Computed values

Compound & Symmetry & System & Theory & Calculated band gap E$_g$ [eV] & experiment \\
\hline
monoclinic CoSnTe & P2$_1$/c, #14 & on the lattice of RhSnTe & PBEsol & 0.0 & - \\
orthorhombic Ti$_2$PtAl$_3$ & Cmmm, #65 & +4.5% shear strain between [100] and [010] & r2SCAN+rVV10 & 0.0 & - \\
Nb5Te2 & I4/mmm & - & LDA & 0.0 & - \\
tetragonal BaMoS$_4$ & I4$_1$/a, #88 & +2.4% biaxial strain in the (001) plane, other dimensions held & HSE06 & 2.0 & - \\
orthorhombic SrCuO$_2$ & - & - & rMS-RPBEl & 0.0 & band gap 1.42 eV (single crystal, 300 K, polarized absorption) \\
Zr2Pt6B & Fm-3m & on the lattice of V2Pt6B & LDA & 0.0 & - \\
C4H12Br4FeP & F-43m & - & HISS & 3.7 & - \\
SnGeSe4 & P-42c & - & r2SCAN & 0.9 & - \\
CsGeTaS5 & P-1 & +3.6% biaxial strain in the (001) plane & PBE0 & 2.8 & unstrained CsGeTaS5 (triclinic): band gap 1.99 eV \\
Sc2Ga2SnO8 & C2/m & - & evGW0@r2SCAN & 5.3 & - \\
tetragonal Ti$_2$IrRh$_5$ & I4/mmm, #139 & - & PBEsol & 0.0 & - \\
tetragonal HfTaCoSi$_2$ & I$\bar{4}$m2, #119 & - & MN12-SX & 0.0 & - \\